Simulation summary

Formula  Space group  Case  lab value  Theory  Remark  Calculated bandgap energy [eV]
NaYbS₂  R3̄m, No. 166  -1% strain applied along the [0001] axis  unstrained NaYbS2 (R-3m): optical gap = 2.7 eV (roughly, at an unstated temperature, by optical absorption)  DFT-HSE06  4f levels left out  3.30
In3ClBr2  P-6m2  -  -  HSE06@PBE  -  1.45
rock-salt CaS  Fm-3m  -  band gap = 4.41 eV  GW (G0W0 from PBE)  -  4.31
double perovskite barium neodymium niobate  -  -  Ba2NdNbO6 (C2/m): band gap = 3.9 eV (nanostructure, UV-visible absorption)  PBEsol0  -  4.69